Simulation summary

| crystal | symmetry | case | measured | method | remark | theoretical E$_g$ [eV] |
|---|---|---|---|---|---|---|
| tetragonal Ti$_2$TaRu$_3$ | P4/mmm, No. 123 | - | - | rVV10 | - | 0.00 |
| monoclinic ZrPtS$_4$ | P2/m, No. 10 | (100) in-plane biaxial strain of -1% | - | HSE06@PBE | - | 1.18 |
| trigonal GeBiSb$_3$Te$_7$ | P3m1, No. 156 | (0001) in-plane biaxial strain of +1% | - | GLLB-SC | - | 0.38 |
| monoclinic ordered NiGe$_{0.5}$Si$_{0.5}$ | P2$_1$, No. 4 | (001) in-plane biaxial strain of -0.8% | - | DFT (PBEsol) | - | 0.00 |
| rhombohedral MoSeTe | R3m, No. 160 | +1.5% [1$\bar{1}$00]/[0001] shear strain | - | PBE0@PBE | - | 1.57 |
| cubic SrZrO3 | Pm-3m | - | - | DFT (r2SCAN) | - | 3.83 |
| SrSnO3 | Pm-3m | at 20 GPa | SrSnO3 (orthorhombic perovskite, Pnma) at ambient pressure: band gap = 4.27 eV (indirect) | HSE06@PBE | - | 4.55 |
| orthorhombic SrPbAsBr | Pmm2, No. 25 | lattice fixed to that of SrPbAsI | - | HSE06@PBE | - | 0.70 |
| orthorhombic HfSn$_3$O$_8$ | Pmmm, No. 47 | - | - | hybrid DFT (HSE06) | - | 2.34 |
| ordered WSe$_{1.5}$S$_{0.5}$ | - | sheet, biaxial in-plane strain ε = -1% | - | HSE06@PBE | - | 2.15 |
| orthorhombic Mn$_2$FePd$_3$ | Pmmm, No. 47 | - | - | DFT (PBE) | not the ground state | 0.00 |
| ZnSiO3 | Ibam | +2% biaxial strain in the (100) plane, other dimensions held | - | PBE0@PBE | - | 6.01 |
| lanthanum bismuth scandium oxide LaBiSc2O6 | P3m1 | - | - | revTPSS | - | 1.70 |
| ZrTiO4 | I-4m2 | +1.5% biaxial strain in the (001) plane | unstrained ZrTiO4 (alloy, Pbcn): band gap = 3.65 eV (diffuse reflectance at room temperature) | GW (G₀W₀@PBE) | - | 3.58 |
| rhombohedral Si$_5$C$_3$Ge$_2$ | R3m, No. 160 | P = 5 GPa | - | DFT (PBE) | - | 0.00 |
| tetragonal KYSi$_2$O$_6$ | P4/mmm, No. 123 | P = 4 GPa | - | HSE06@PBE | - | 5.74 |
| tetragonal Ti$_2$Ru$_4$AgAl$_3$ | P4mm, No. 99 | - | - | DFT (PBEsol) | - | 0.00 |
| CaSrSn2O6 | P4/mmm | at 6 GPa | - | HSE06@PBE | - | 3.89 |
| trigonal Cr$_3$O | P$\bar{3}$1c, No. 163 | +2.4% [0001] uniaxial strain | - | WC | - | 0.00 |
| cubic Li$_2$WO$_4$ | Fd$\bar{3}$m, No. 227 | (001)-plane biaxial strain: +2.4%, cell clamped out of plane | unstrained Li2WO4 (R-3): optical gap = 3.5 eV (indirect allowed Tauc fit, UV-Vis Kubelka-Munk Tauc plot) | revPBE | - | 4.68 |
| hexagonal Y$_2$InGaS$_6$ | P$\bar{6}$m2, No. 187 | P = 4.5 GPa | - | HSE06@PBE | - | 1.40 |
| tetragonal CuSnS$_2$ | P4mm, No. 99 | - | - | SCAN | - | 0.00 |
| cubic Ba$_2$TiSnO$_6$ | Fm$\bar{3}$m, No. 225 | P = 3 GPa | - | PBE0 | - | 5.41 |
| Cu2InAlSe4 | P-3m1 | - | - | DFT (PBE) | - | 0.51 |